Simulation summary

Ga2Al5 (R-3m) / r2SCAN / calculated energy gap: 0.00 eV
MgIn2SnO6 (Ibca) / an optimally tuned hybrid (PBE-based, with a spin-orbit correction) / calculated Eg,dir − Eg,fund (OT hybrid functional): 0.03 eV
potassium hexachlorotitanate (K2TiCl6) (P21/c), spin-paired calculation / r2SCAN+U+rVV10 / V/N: 25.5 A^3/atom; vs expt.: K2TiCl6 (Fm-3m): volume 26.08 Å³/atom (diffraction)
C40 tantalum digermanide / r2SCAN / rigidity modulus: 118 GPa / Young's modulus (Y): 284 GPa
TiNbB4 (P6/mmm), (10-13) surface plane / PBEsol / surface energy: 3.25 J m⁻²
CuAlSi2As4 (I-42m) / r2SCAN / V/N: 21.1 A^3/atom
La3As2Se (Immm) / r2SCAN+rVV10 / V/N: 29.0 A^3/atom
Te4S (C2), (20-3) surface plane / r2SCAN+rVV10 / surface energy: 0.28 J m⁻²
Na2LiCa3Mg3Sb2AsTe3 (P31m) / r2SCAN / bulk modulus K: 39 GPa
BaTaVO6 (P21) / r2SCAN+rVV10 / formation enthalpy: -3.09 eV/atom
TaVO4 (I41md) / Boltzmann equation in r2SCAN+U (remark: without scattering by spins) / lattice thermal conductivity anisotropy κ_max/κ_min at 300 K (r2SCAN+U, BTE): 1.05 / minimum over directions of the lattice thermal conductivity κl at 300 K from Boltzmann transport using r2SCAN with a Hubbard U correction: 10.98 W/(m·K) / directionally averaged κL at 300 K (BTE, r2SCAN+U): 11.34 W/(m·K)
ScAuSi (F-43m) / r2SCAN / V/N: 19.4 A^3/atom; vs expt.: ScAuSi (P-6m2): volume 17.42 Å³/atom (diffraction)